DFT-PBE gives Ta₅WN₃ (Cm) a cell volume per atom of 13.3 Å^3/atom.

MACE-MPA-0 (machine-learned potential) predicts that KLaNb₂O₆ (P4/mmm) (+1% biaxial strain in the (100) plane) has a cell volume per atom of 13.7 Å^3/atom.

rSCAN predicts that cubic BaTiO₃ (Pm3̄m) (-1.2% biaxial strain in the (111) plane) has a cell volume per atom of 12.6 Å^3/atom. As measured, unstrained BaTiO3 (Pm-3m) has a volume of 12.89 Å³/atom (diffraction).

DFT (LDA) gives Ta3C2Si (P-3m1) a cell volume per atom of 12.7 Å^3/atom.

DFT (LDA) predicts that LiFe₆P₄ (P6̄m2) (remark: doubtful: it relaxed to a cell whose proportions differ from the given one's by over 8%) has a cell volume per atom of 10.7 Å^3/atom.

DFT-PBE predicts that tetragonal La₂CoO₄ (I4/mmm) (spins alternating (001) planes) has a cell volume per atom of 13.4 Å^3/atom. In the lab, La2CoO4 (Cmce) shows a volume of 13.50 Å³/atom (diffraction).

DFT-r2SCAN predicts that Ca₃HfCAs₂ (P6̄m2) has a cell volume per atom of 24.1 Å^3/atom.

DFT-PBEsol gives beta-Zn₂V₂O₇ (C2/m) (+3% biaxial strain in the (010) plane) a cell volume per atom of 12.3 Å^3/atom. Experiment gives unstrained Zn2V2O7 (C2/m) a volume of 12.71 Å³/atom (diffraction).